DFT results

| Compound | Symmetry | Case | Theory | Remark | Result | experiment |
|---|---|---|---|---|---|---|
| NbNiAg | P63/mmc | - | MACE-MPA-0 (machine-learned potential) | - | bulk modulus 181 GPa | - |
| Y2CuZnAs2O2 | P-4m2 | +2.4% biaxial strain in the (110) plane, other dimensions held | DFT-PBEsol | without LO-TO splitting | top optical phonon 523 cm⁻¹ | - |
| Ca3AlGa2Si2NbO14 | C2, monoclinic | -0.5% uniaxial strain along [100] | r²SCAN+D3(BJ)-ATM | - | mean electronic relative permittivity 3.291; long-wavelength refractive index (mean over directions) 1.814 | - |
| ordered CuGa0.5Al0.5Se2 | I-4, tetragonal | +1.8% shear strain between [110] and [001] | hybrid DFT (HSE06) | without LO-TO splitting | top optical phonon 355 cm⁻¹ | - |
| Cu2In | C2/c, monoclinic | - | r²SCAN+SOC | - | density of states within about 0.2 eV of the Fermi level 0.272 states/eV per atom | - |
| Pb2Ag2SeTeF2 | P4mm | - | DFT (r2SCAN) | - | hole mass (harmonic mean over directions) 0.376 m_e | - |
| IrSiSe | P21/c, monoclinic | - | GAM | - | volume 17.9 Å³ per atom | - |
| anatase TiO2 | I41/amd, tetragonal | +1.5% uniaxial strain along [100], other dimensions held | Buckingham (force field) | - | energy relative to the unstrained cell 3.392 meV/atom; uniaxial stress, positive in tension 6.174 GPa | - |
| SrGeF6 | R-3, rhombohedral | - | DFT-PBEsol | doubtful | lowest optical phonon at the zone centre (negative if imaginary) 64.65 cm⁻¹ | - |
| Rb2NaRhI4Br2 | C2/m, monoclinic | - | DFT-PBEsol | - | mean electronic relative permittivity 4.036; long-wavelength refractive index (mean over directions) 2.009 | - |
| Li3SbS4 | I-42m | - | DFT (r2SCAN) | - | lattice constant a 5.654 Å; lattice constant c 10.91 Å; density 2.579 g/cm³; mean distance to the nearest neighbour 2.385 Å | - |
| LiRuCl6 | P-1 | - | optPBE-vdW | - | net moment 0.00 μB per atom | - |
| PdInBi | P63mc, hexagonal | - | PET-OMat-S (machine-learned potential) | - | elastic constant C44 17.77 GPa; Poisson's ratio (Hill average) 0.366; longitudinal speed of sound in a polycrystal 2.885 km/s; transverse speed of sound in a polycrystal 1.327 km/s; elastic Debye temperature 151.7 K | - |
| BaPtTeO6 | P312, trigonal | - | DFT-PBEsol | - | lowest optical phonon at the zone centre (negative if imaginary) 90.00 cm⁻¹; mean electronic relative permittivity 4.449; long-wavelength refractive index (mean over directions) 2.109; birefringence (extraordinary less ordinary index) -0.383 | - |
| KNbO2 | R3m, rhombohedral | - | MS2 | - | theoretical band gap 1.45 eV | - |
| Ti4PAsBiSb | P2/m, monoclinic | +1.5% biaxial strain in the (001) plane | HISS+SOC | - | volume 18.9 Å³ per atom | - |
| Ta6As5P | P-62m | - | DFT (r2SCAN) | - | density 12.07 g/cm³; mean distance to the nearest neighbour 2.582 Å; lattice constant a 5.881 Å; lattice constant c 6.849 Å; mean distance from the Ta site to its 6 nearest neighbours 2.603 Å | - |
| NaGaO2 | R-3m | - | SevenNet-0 (machine-learned potential) | - | volume 12.7 Å³ per atom | NaGaO2 (Pna21): volume 13.12 Å³/atom (diffraction) |
| ordered GaBr2I0.5Cl0.5 | Cm, monoclinic | - | HSE06+D3 | without LO-TO splitting | top optical phonon 262 cm⁻¹ | - |
| GaAl2BN4 | Pm, monoclinic | - | optPBE-vdW | - | volume 9.7 Å³ per atom | - |
| TiCu2Al | Fm-3m | -1.5% uniaxial strain along [110] | hybrid DFT (HSE06) | without LO-TO splitting | top optical phonon 303 cm⁻¹ | - |
| CoAl2 | I4/mmm, tetragonal | - | rSCAN | - | volume 12.5 Å³ per atom | - |
| MgHgZnSe3 | P3m1, trigonal | -1% biaxial strain in the (11-20) plane | hybrid DFT (HSE06) | without LO-TO splitting | top optical phonon 299 cm⁻¹ | - |
| GaAl4Sb5 | I-4m2 | - | SCAN | - | mean electron mass 0.13 electron masses | - |